First-principles data

Formula, Symmetry, System, Method, Remark, Result, measured
Ta₆PdBi, "Cmcm, #63", -, PBEsol, -, bulk modulus K 152 GPa, -
orthorhombic lanthanum scandate, -, -, r2SCAN, -, total magnetic moment per atom 0.0 μB per atom, -
calcium chromite (CaCr₂O₄), "Cmcm, #63", -, HSE06, -, mean atomic volume 10 Å³/atom, CaCr2O4 (Pmmn): volume = 11.79 Å³/atom (diffraction)
ErRu₂H₅, "Cmmm, #65", -, r2SCAN, 4f moments left out; the magnetic order is undecided, maximum local magnetic moment 0.24 Bohr magnetons; magnetisation μ0M 0.15 T; unsigned degree of spin polarisation at EF 31 %; energy of the lowest non-ferromagnetic order relative to the ferromagnetic state 1 meV per magnetic atom, -
Sr-åkermanite (strontium magnesium disilicate), "P4̄2₁m, #113", -, "r2SCAN+U, scaled to measurement", -, r²SCAN+U emission energy Eem of Mn²⁺ 2.35 eV, -
(0001)-oriented Zr₈C₇As₂ surface, "P3̄m1, #164", -, r2SCAN, -, surface energy γ 0.1 J/m^2, -
KBa₆SrBi₃Te₃, "R3, #146", -, HSE06, -, calculated band gap 1.6 eV, -
Fe3Sn7, Im-3m, -, r2SCAN, -, total magnetic moment per atom 0.0 μB per atom, -
NiIn₃, "Cm, #8", -, r2SCAN, -, calculated density 7.77 g cm⁻³; formation energy ΔEcp relative to the most competing phases 2 meV atom⁻¹; E_coh 3.11 eV atom⁻¹; electronic DOS g(EF) 0.37 per eV per atom, -
half-Heusler HfPdSn, "F4̄3m, #216", -, r2SCAN+rVV10, -, bulk modulus K 140 GPa, -
SrIr₂O₆, "P3̄1m, #162", -, HSE06, -, calculated direct gap Eg^dir 1.37 eV, -
MnTa₃S₆, "P6₃22, #182", -, r2SCAN+rVV10, -, total magnetic moment per atom 0.4 μB per atom, -
MgGa₂GeP₄, "I4̄, #82", -, r2SCAN, -, bulk modulus K 79 GPa, -
BaLuCuS3, Cmcm, -, an optimally tuned hybrid with spin-orbit coupling, -, calculated band gap 2.6 eV, -
BaInCl, "R3̄m, #166", -, r2SCAN+rVV10, -, enthalpy of formation -1.7 eV atom⁻¹, -
Au₄AlS₄, "I4̄2m, #121", -, r2SCAN, -, mean atomic volume 23 Å³/atom, -
KCuSc₂S₄, "Cmcm, #63", -, r2SCAN, -, bulk modulus K 65 GPa, -
Ta₁₇Se₃S₄, "C2/m, #12", anion: S, r2SCAN+rVV10, -, ΔE_rxn for hydrolytic decomposition yielding H₂S -1.22 eV per H₂O, -
ScHf₂NbGe₈, "Imm2, #44", -, r2SCAN, -, shear modulus G 74 GPa; Young modulus 184 GPa, -
ZrZnGa₂₂As₂₄, "I4̄m2, #119", -, r2SCAN, -, calculated density 5.25 g cm⁻³; formation energy ΔEcp relative to the most competing phases 38 meV atom⁻¹; E_coh 3.33 eV atom⁻¹, -
AgAu₂ScGa₂O₆, "C2/m, #12", -, HSE06, -, calculated band gap 2.0 eV, -
Mg₂₇Te₁₇Se₆S₄, "F4̄3m, #216", -, "a hybrid's calculation of manganese's light (HSE06 ΔSCF on r2SCAN+U's structure, scaled to measurement)", -, emission energy Eem of Mn²⁺ 2.47 eV, -
La₃Ga₃Mo₂O₁₂, "Ia3̄d, #230", -, HSE06, -, enthalpy of formation -2.5 eV atom⁻¹, -
Cs₄TaV₂PN₈, "I4̄2d, #122", -, HSE06, -, calculated band gap 2.1 eV, -